Simulation summary

crystal & symmetry & case & functional & remark & result & observed \\
\hline
Ag3ZrF7 & R3m, No. 160 & - & DFT (PBEsol) & - & median of the optical transition energies 8.312 eV & - \\
stannite copper zinc germanium selenide & I-42m, No. 121 & +1% uniaxial strain along [110] & GAM & - & theoretical band gap 0.0 eV & unstrained Cu2ZnGeSe4 (tetragonal): band gap 1.63 eV \\
lead hafnate & Ima2, No. 46 & +3% shear strain between [001] and [010] & DFT (PBEsol) & - & me* 0.44 mₑ & - \\
CaAuO2 & Cmmm, No. 65 & on the lattice of SrAuO2 & r2SCAN meta-GGA & - & density of states within about 0.2 eV of the Fermi energy 0.055 states/eV per atom; G_Hill 34.05 GPa; E_VRH 86.69 GPa; ν (Hill average) 0.273; longitudinal sound velocity vl (polycrystalline) 3.905 km/s; isotropic aggregate VS 2.182 km/s & - \\
FePtAs6 & C2/m & - & PET-OMat-S (machine-learned potential) & - & atomic volume 19 Å3/atom & - \\
antifluorite magnesium silicide & - & +2.4% uniaxial strain along [111], other dimensions held & r2SCAN meta-GGA & without LO-TO splitting & highest Γ-point phonon frequency 283 cm-1 & unstrained Mg2Si (Fm-3m): highest zone-centre phonon 266.9 cm⁻¹ (300 K, infrared-active TO mode) \\
TmMn2Ge2 & I4/mmm, No. 139 & -1.5% biaxial strain in the (110) plane & HSE06 hybrid DFT & - & theoretical band gap 0.0 eV & - \\
TaZn7 & Fm-3m, No. 225 & +3% uniaxial strain along [111] & SCAN & - & density of states within about 0.2 eV of the Fermi energy 0.250 states/eV per atom & - \\
Cd3Hg3S2Te4 & P3m1 & - & DFT-LDA & doubtful: it includes the strain energy of another functional's geometry & formation energy from the elements -0.3 eV atom⁻¹ & - \\
Sn8GePb7 & P-4 & at 0.5 GPa & r2SCAN meta-GGA & - & (V − V0)/V0 -1.343 % & - \\
Nb3VO10 & P1, No. 1 & -1.6% biaxial strain in the (001) plane & PET-OMAD-S (machine-learned potential) & - & atomic volume 11 Å3/atom & - \\
Zr2TiSe3Te3 & P3m1, No. 156 & at 3 GPa & HSE03 & - & density of states within about 0.2 eV of the Fermi energy 0.208 states/eV per atom & - \\